* TlSbO3 (space group P-31c, No. 163): r2SCAN and r2SCAN+rVV10 static k value 10.6
* NiCr2TiO6 (space group R3, No. 146): r2SCAN+U and HSE06 static k value 14.1
* Mg6MnO8 (space group Fm-3m): PBEsol+U static k value 9.2
* Na5InS4 (space group P21/m): r2SCAN static k value 9.1
* SrCa4P8 (space group C2/m, No. 12): r2SCAN static k value 15.1
* perovskite YRuO3: PBEsol+U static k value 16.5
* Sr2RhSbO6 (space group P21/c, No. 14): r2SCAN static k value 15.1
* Sr2YMoO6 (space group C2/m): r2SCAN+U and HSE06 static k value 33.5
* Cu2CdSiSe2S2 (space group C2, No. 5): r2SCAN static k value 10.3
* Ba9Y2Si6O24 (space group R-3, No. 148): r2SCAN static k value 20.2
* Sr2ZnBiSb (space group Cmc21, No. 36): r2SCAN and r2SCAN+rVV10 static k value 18.3
* FeSi4P4 (space group P1, No. 1): r2SCAN static k value 18.0
* PtIn8O8 (space group Fm-3m, No. 225): r2SCAN static k value 14.4
* BaCrAsO6 (space group P312, No. 149): r2SCAN+U and HSE06 static k value 14.1
* BaHgO2 (space group R-3m, No. 166): r2SCAN static k value 7.9
* Pb3O2I2 (space group Pnma, No. 62): r2SCAN and r2SCAN+rVV10 static k value 17.8
* Eu2(C2O4)(HPO3)2·4H2O (space group P-1, No. 2): r2SCAN and HSE06 static k value 6.5
* LaZrF7 (space group P21, No. 4): r2SCAN static k value 8.1
* sodium yttrium oxide (NaYO2) (space group C2/c, No. 15): r2SCAN static k value 15.0
* BaAsO3 (space group P1, No. 1): r2SCAN static k value 9.7
* RbVP2S7 (space group C2, No. 5): r2SCAN+rVV10 and HSE06 static k value 10.6
* Ge7F16 (space group Cc, No. 9): r2SCAN and r2SCAN+rVV10 static k value 20.8
* BaSi2O2N2 (space group Pbcn): r2SCAN (remark: has imaginary modes) static k value 19.2
* BaMg2O3 (space group Immm, No. 71): r2SCAN static k value 15.3
* Mg3Si9B36C (space group R3m, No. 160): r2SCAN static k value 20.3
* Nd3CuGeS7 (space group P63, No. 173): r2SCAN static k value 15.0
* Li2SrTa2O7 (space group I4/mmm, No. 139): r2SCAN static k value 52.4 [expt.: Li2SrTa2O7 (Cmcm): static permittivity 24.2 (powder, microwave dielectric measurement)]
* Sr2MgSnO5 (space group Cmc21): r2SCAN static k value 13.2
* BaSrCu2S2F2 (space group P4mm, No. 99): r2SCAN static k value 13.0
* Ca2Ga2Se2S3 (space group P-3m1, No. 164): r2SCAN and r2SCAN+rVV10 static k value 9.8
* NaHSO4·H2O (space group Cc): r2SCAN static k value 4.8
* Hf2O(AsO4)2 (space group C2/m, No. 12): r2SCAN static k value 9.9